| Formula | Space group | System | Functional | Result | lab value |
|---|---|---|---|---|---|
| Re1 S4 Se4 W3 | P3m1, #156 | pressure: 4 GPa | PBEsol | electronic density of states near the Fermi level (within about 0.4 eV) 0.224 states/eV per atom | - |
| N4 O1 S1 Si2 Ti2 | Cm, #8 | biaxially strained by -1.5% in the (001) plane | MACE-MPA-0+D3(BJ) (machine-learned potential) | E(ε) − E(0) 5.360 meV atom⁻¹; mean biaxial stress (tension positive) -4.496 GPa | - |
| Fe8 Ni3 Pt1 | P-3m1, #164 | under uniaxial strain of +0.75% in the [0001] direction | MACE-MPA-0 (machine-learned potential) | E(ε) − E(0) 0.495 meV atom⁻¹; uniaxial stress σ (positive in tension) 1.697 GPa | - |
| C2 Cd1 In1 La6 | P4/mmm, #123 | biaxially strained by +0.8% in the (110) plane | MACE-MPA-0 (machine-learned potential) | V/N 28.0 Å³ per atom | - |
| nickel disilicide | Fm-3m, #225 | under uniaxial strain of -0.8% in the [001] direction | LDA | electronic density of states near the Fermi level (within about 0.2 eV) 0.293 states/eV per atom; average Fermi velocity 6.672 10⁵ m/s; E(ε) − E(0) 0.160 meV atom⁻¹; uniaxial stress σ (positive in tension) -0.629 GPa | - |
| ordered WSe0.25S1.75 | Cm, #8 | biaxially strained by -1% in the (100) plane | PBE+D3(BJ) | harmonic mean of the directional hole effective masses 0.707 m_e; E(ε) − E(0) 3.452 meV atom⁻¹; mean biaxial stress (tension positive) -3.043 GPa | - |
| orthorhombic copper germanium selenide | - | - | r²SCAN | V/N 21.6 Å³ per atom | Cu2GeSe3 (Cc): volume = 21.48 Å³/atom (293 K, diffraction) |
| SnMgTiTe4 | R3m | - | rVV10 | magnetic moment 0.05 Bohr magnetons per atom | - |